First-principles data

Sr$_{11}$P$_{10}$ in Immm, No. 71 was studied in DFT-HSE06, where its calculated least direct gap equals 1.21 eV and its calculated band gap with spin-orbit coupling equals 0.80 eV.
KSrUCl$_6$ in P$\bar{3}$1c, No. 163 was studied in DFT-HSE06, where its calculated least direct gap equals 3.33 eV.
Sr$_4$BiSbO in I4mm, No. 107 was studied in GW (G0W0 from r2SCAN), where its calculated least direct gap equals 2.15 eV, its quasiparticle weight at valence top equals 0.77, its quasiparticle weight at conduction bottom equals 0.79, its calculated band gap with spin-orbit coupling equals 1.64 eV and its calculated least direct gap with spin-orbit coupling equals 1.77 eV.
Within DFT-HSE06, Cu4Sn7S16 in R3m is found to have a calculated least direct gap of 0.82 eV, a calculated band gap with spin-orbit coupling of 0.73 eV and a calculated least direct gap with spin-orbit coupling of 0.82 eV. Experiment gives Cu4Sn7S16 (rhombohedral, R-3m) a band gap of 0.63 eV (powder, 300 K, UV-Vis diffuse reflectance). Experiment gives Cu4Sn7S16 (trigonal, R-3m) a band gap of 0.8 eV.
Within DFT-r2SCAN, Li$_8$N$_2$Po in I4$_1$md, No. 109 is found to have a calculated least direct gap of 2.47 eV and a calculated band gap with spin-orbit coupling of 2.26 eV.
Rb$_3$LiCo$_2$Br$_8$ in P$\bar{3}$m1, No. 164 was studied in DFT-HSE06, where its calculated least direct gap equals 4.09 eV.
Within GW (G0W0 from r2SCAN), Rb$_2$Li$_2$SiO$_4$ in P$\bar{1}$, No. 2 is found to have a calculated least direct gap of 7.32 eV, a quasiparticle weight at valence top of 0.80, a quasiparticle weight at conduction bottom of 0.87, a calculated band gap with spin-orbit coupling of 7.22 eV and a calculated least direct gap with spin-orbit coupling of 7.32 eV.
Within GW (G0W0 from r2SCAN), PdB$_2$S$_4$O$_{16}$ in P$\bar{1}$, No. 2 is found to have a calculated least direct gap of 4.82 eV, a quasiparticle weight at valence top of 0.78, a quasiparticle weight at conduction bottom of 0.78, a calculated band gap with spin-orbit coupling of 4.79 eV and a calculated least direct gap with spin-orbit coupling of 4.79 eV.